Computed values

* HfCdN2 (R-3m, no. 166), +1.6% isotropic strain within the (0001) plane: r²SCAN+SOC computed band gap 2.0 eV
* In2GaP3 (P3m1), -2.25% biaxial strain in the (0001) plane: vdW-DF2 computed band gap 0.0 eV
* Pb2CdSe3 (C2/m): HISS computed band gap 1.0 eV
* Ga3Al3Ni4Ta2 (I4/mmm, no. 139): DFT-PBEsol computed band gap 0.0 eV
* GaBiSeO6 (P312, no. 149): RS-DDH computed band gap 3.3 eV
* CdNiRhSc (F-43m, no. 216): DFT-HSE06 computed band gap 0.0 eV
* YGaAlN3 (P63mc), on the lattice of ScGaAlN3: r²SCANh computed band gap 3.4 eV
* In4S2Te3Se (P1, no. 1), under biaxial strain of +2% in the (010) plane, other dimensions fixed: DFT-HSE06 computed band gap 1.9 eV
* SnGe2SiS8 (P-4, no. 81), in the SnGe2SiSe8 lattice: DFT (LDA) computed band gap 2.1 eV
* LaN (P63/mmc, no. 194): TASK computed band gap 1.2 eV
* In3BP3Sb (P3m1, no. 156), in the Ga3BP3Sb lattice: N12 computed band gap 0.0 eV
* TlScCdF6 (P312), on the lattice of CsScCdF6: DFT-HSE06 computed band gap 6.4 eV
* OsFrF6 (R-3m, no. 166): HSE03 computed band gap 3.4 eV
* AlAuS2 (C2/c, no. 15), -1.5% isotropic strain within the (001) plane: DD-r²SCANH computed band gap 1.8 eV
* Al8NiNb2 (P4/mmm, no. 123): DFT-PBEsol computed band gap 0.0 eV
* AuCu5As2 (I4/mmm, no. 139): r²SCAN0 computed band gap 2.3 eV
* Ni5Ti (Cmmm, no. 65): DFT (LDA) computed band gap 0.0 eV
* PdNb8 (I4/mmm, no. 139): SG4 computed band gap 0.0 eV
* CoPdSi2 (Pmc21): HISS computed band gap 0.0 eV
* ScAg5 (P4/mmm): DFT-r2SCAN computed band gap 0.0 eV
* MoP2 (C2/m): HSEsol computed band gap 0.0 eV; vs measured: MoP2 (orthorhombic Cmc21): band gap = 0 eV (metallic, no gap)
* TaBiCaBaO6 (Cm, no. 8), in the BaSrBiTaO6 lattice: DFT-HSE06 computed band gap 3.9 eV
* ZrTa3Si4Te4 (I4mm): HSE06+D3(BJ) computed band gap 0.0 eV
* Ga2In2PAs3 (P3m1, no. 156), at 4 GPa: HSE12s computed band gap 0.8 eV
* ScAu2Al (Fm-3m): DFT (LDA) computed band gap 0.0 eV; vs measured: band gap = 0 eV (a metal, no gap)
* A15 SnMo3 (Pm-3n, no. 223), +1.6% isotropic strain within the (110) plane: HISS computed band gap 0.0 eV
* Al2Ga3InN6 (P-4m2, no. 115): DFT-HSE06 computed band gap 2.7 eV
* Zn3Ba2S5 (Cmmm, no. 65): DFT-HSE06 (remark: doubtful) computed band gap 0.5 eV
* GdCuO2 (P63/mmc), -1% biaxial strain in the (0001) plane: DD-r²SCANH computed band gap 4.2 eV
* Mg3Cd2ZnSe6 (P3m1): DFT-HSE06 computed band gap 2.1 eV
* stannite-type CdCu2GeTe4, -1.6% [001] uniaxial strain: AM05 computed band gap 0.0 eV
* Al2In3P2Sb3 (R3m, no. 160): LAK computed band gap 0.0 eV